compound; space group; system; theory; remark; ionization energy [eV]; observed
BaZn2P2; I4/mmm; (100) surface plane, 5.9 Å thick layer; r2SCAN+SOC; -; 3.85; BaZn2P2 (I4/mmm): ionisation energy = 4.9 eV (powder, photoelectron yield spectroscopy)
Sb2Te3; R-3m; freestanding sheet, 1 layer thick; r²SCAN; -; 5.02; -
alpha-AlH3; -; (11-20) surface plane, 4.4 Å thick layer; HSE06; -; 7.13; -
BiSbTeSe2; -; freestanding sheet; HSE06@PBE; doubtful; 5.76; -
Ga2PSb; -; (11-20)-oriented slab, thickness ≈ 8 Å, indexed as {110} in the underlying cubic cell; PBE; -; 4.86; -
HfGeO4; P2/c; (001) surface plane, 7.4 Å thick layer; HSEsol; -; 6.95; -
InGaP2; P3m1; (11-20) surface plane, 6.0 Å thick layer; r²SCAN; -; 5.74; -
CsI; -; (110)-oriented slab, ~10 Å thick; PBE; -; 4.91; -